Task: estimate the r2SCAN result for K₂CaF₄ (space group I4/mmm, tetragonal).
Answer: bulk modulus 42 GPa

Q: What does r2SCAN give for SrCa₂O₃ (space group P3̄m1, trigonal)?
A: The bulk modulus is 108 GPa.

Q: What does r2SCAN give for Sc₆Hf₂N₇ (space group Fm3̄m, cubic)?
A: The bulk modulus is 209 GPa.

Task: estimate the r2SCAN result for V₅PtZn₂ (space group P4̄m2, tetragonal).
Answer: bulk modulus 177 GPa

Task: estimate the r²SCAN+U result for Fe8MoO3(PO4)(P2O7)3 (space group P1).
Answer: bulk modulus 106 GPa

Task: estimate the r²SCAN+rVV10 result for ordered BeTe₀.₅Se₀.₅ (space group Cmmm, orthorhombic).
Answer: bulk modulus 64 GPa

Q: What does r2SCAN give for MgBeSc₂O₅ (space group Pbam, orthorhombic)?
A: The bulk modulus is 168 GPa.

Q: What does r2SCAN give for Zn20Ge2Si18AsN39 (space group P1)?
A: The bulk modulus is 201 GPa.

When NiSi (Pnma) is measured, the bulk modulus is 165 GPa (powder, 300 K, synchrotron X-ray diffraction in a diamond anvil cell).
Q: What does r2SCAN give for NiSi (space group Cmcm, orthorhombic)?
A: The bulk modulus is 185 GPa.

Task: estimate the r2SCAN result for LaTaNi₂Si₂ (space group P3̄m1, trigonal).
Answer: bulk modulus 133 GPa

Q: What does r2SCAN give for OsSbO₄ (space group C2/c, monoclinic)?
A: The bulk modulus is 116 GPa.

Q: What does r2SCAN give for Li₂NbF₆ (space group P3̄1m, trigonal)?
A: The bulk modulus is 64 GPa.

Q: What does r2SCAN give for HfTaC₂ (space group Fd3̄m, cubic)?
A: The bulk modulus is 294 GPa.

Q: What does r2SCAN give for BiCuMo₃O₁₂ (space group P2₁/c, monoclinic)?
A: The bulk modulus is 14 GPa.

Task: estimate the r²SCAN+rVV10 result for Bi₂SeS₂ (space group Pnma, orthorhombic).
Answer: bulk modulus 36 GPa

Q: What does r²SCAN+rVV10 give for PbCd₂Br₆ (space group R3̄m, rhombohedral)?
A: The bulk modulus is 19 GPa.